Calculated properties

Crystal; Symmetry; Case; Method; Remark; Result; experiment
alpha-ThSi2-type LaSi2; I4_1/amd; (100) face, 8.7 Å film; DFT (LDA); doubtful: it includes the strain energy of another functional's geometry; surface energy σ 1.19 J/m²; -
B2 MgAu; Pm-3m; -; r²SCAN+D4; doubtful: it includes the strain energy of another functional's geometry; E_f -0.61 eV per atom; -
hexagonal WO3; P6/mmm; tantalum incorporated on the tungsten sublattice (Ta_W), 16.7% Ta; DFT-PBEsol; -; "calculated widest gap in the density of states around E_F 0.672 eV; calculated energy gap between occupied and unoccupied states 0.000 eV"; WO3 (hexagonal, P6/mmm): band gap = 2.74 eV (nanostructure, UV-vis diffuse reflectance)
CaCdMo2O8; I-4; Ta substituting for Mo (site 2 of 2), 1 in 4; DFT-PBEsol; -; "total spin moment m_s of the cell 1 μB; highest spin magnetic moment among all atomic sites 0.109 μB"; -